wolframite-type InVO4 (P2/c), Hf substituting for V, 1 in 4
functional: HSE06
calculated largest spacing between adjacent energy levels near the Fermi level: 1.870 eV
calculated E$_{LUMO}$ − E$_{HOMO}$: 1.870 eV
M$_{tot}$ per cell: 1 μ_B
highest spin magnetic moment among all atomic sites: 0.480 μ_B

β-cristobalite silicon(IV) oxide (I$\bar{4}$2d), iridium at the silicon position ($\mathrm{Ir_{Si}}$), dopant: Ir, 12.5%
functional: r2SCAN
remark: doubtful
calculated largest spacing between adjacent energy levels near the Fermi level: 2.090 eV
experiment: undoped SiO2 (amorphous): band gap = 8.9 eV (approximate)

WSSe (Pmma), neutral selenium vacancy ($\mathrm{V_{Se}}$), supercell size: 24 atoms
functional: HSE06+D3(BJ)
calculated largest spacing between adjacent energy levels near the Fermi level: 0.851 eV
calculated E$_{LUMO}$ − E$_{HOMO}$: 0.851 eV
experiment: WSSe (P3m1): optical gap = 1.89 eV (film, 1 layer, 4 K, reflectance contrast and photoluminescence)

K$_2$ScSbTe$_4$ (P2/m), neutral antimony vacancy ($\mathrm{V_{Sb}}$), supercell size: 32 atoms
functional: HSE06
calculated largest spacing between adjacent energy levels near the Fermi level: 1.675 eV

ilmenite-type calcium metastannate, scandium at the tin position ($\mathrm{Sc_{Sn}}$), dopant: Sc, 25%
functional: HSE06
calculated largest spacing between adjacent energy levels near the Fermi level: 4.338 eV
calculated E$_{LUMO}$ − E$_{HOMO}$: 0.150 eV
M$_{tot}$ per cell: 1 μ_B
highest spin magnetic moment among all atomic sites: 0.199 μ_B
experiment: undoped CaSnO3 (R-3): band gap = 4.4 eV (powder, optical absorption)

In$_4$Ga$_3$P$_3$As$_4$ (Cm), neutral phosphorus antisite on the gallium site ($\mathrm{P_{Ga}}$) (site 1 of 3), supercell size: 42 atoms
functional: HSE06
calculated largest spacing between adjacent energy levels near the Fermi level: 0.435 eV
calculated E$_{LUMO}$ − E$_{HOMO}$: 0.435 eV
M$_{tot}$ per cell: 0.000 μ_B
highest spin magnetic moment among all atomic sites: 0.000 μ_B

stannite Cu$_2$HgGeS$_4$ (I$\bar{4}$2m), bismuth at the germanium position ($\mathrm{Bi_{Ge}}$), 1 out of 4
functional: HSE06
calculated largest spacing between adjacent energy levels near the Fermi level: 0.786 eV
calculated E$_{LUMO}$ − E$_{HOMO}$: 0.000 eV
experiment: undoped Cu2HgGeS4 (high-temperature orthorhombic, Pmn21): band gap = 1.6 eV

Mg4STe3 (Pmm2), P substituting for S, 1 in 4
functional: DD-RSH-CAM
remark: doubtful
calculated largest spacing between adjacent energy levels near the Fermi level: 1.603 eV

InAl3P2As2 (P3m1), Te substituting for P (next to 1 Al and 3 In), 1 in 18
functional: r2SCAN
calculated largest spacing between adjacent energy levels near the Fermi level: 1.883 eV
calculated E$_{LUMO}$ − E$_{HOMO}$: 0.000 eV

gallium aluminum nitride (GaAl$_4$N$_5$) (Cm), neutral nitrogen vacancy ($\mathrm{V_{N}}$) (site 2 of 5), supercell size: 50 atoms
functional: HSE06
calculated largest spacing between adjacent energy levels near the Fermi level: 2.756 eV
calculated E$_{LUMO}$ − E$_{HOMO}$: 0.877 eV
M$_{tot}$ per cell: 1 μ_B
highest spin magnetic moment among all atomic sites: 0.071 μ_B

MgZn$_5$S$_4$Se$_2$ (Cm), neutral selenium antisite on the zinc site ($\mathrm{Se_{Zn}}$) (site 5 of 5), supercell size: 24 atoms
functional: HSE06
calculated largest spacing between adjacent energy levels near the Fermi level: 1.355 eV
calculated E$_{LUMO}$ − E$_{HOMO}$: 1.355 eV

K$_2$HfPoO$_6$ (Fm$\bar{3}$m)
functional: SCAN+rVV10
calculated largest spacing between adjacent energy levels near the Fermi level: 2.591 eV
calculated E$_{LUMO}$ − E$_{HOMO}$: 0.907 eV

silver lead tin chloride (Ag$_2$PbSnCl$_6$) (R3), fluorine at the chlorine position ($\mathrm{F_{Cl}}$) (site 1 of 2), 1 out of 24
functional: PBEsol
calculated largest spacing between adjacent energy levels near the Fermi level: 2.423 eV
calculated E$_{LUMO}$ − E$_{HOMO}$: 2.423 eV

Cu$_3$VSe$_2$Te$_2$ (Cmm2)
functional: vdW-DF2
calculated largest spacing between adjacent energy levels near the Fermi level: 0.524 eV
calculated E$_{LUMO}$ − E$_{HOMO}$: 0.524 eV

Bi$_2$Ge$_3$O$_9$ (P6$_3$/m)
functional: DD-r2SCANH
calculated largest spacing between adjacent energy levels near the Fermi level: 5.972 eV
calculated E$_{LUMO}$ − E$_{HOMO}$: 5.972 eV

rhombohedral Bi2Se3 (R-3m), Te substituting for Se (6-fold site), 1 in 21
functional: AK13
calculated largest spacing between adjacent energy levels near the Fermi level: 1.249 eV
calculated E$_{LUMO}$ − E$_{HOMO}$: 1.249 eV
experiment: undoped Bi2Se3 (tetradymite, R-3m): band gap = 0.27 eV (298 K)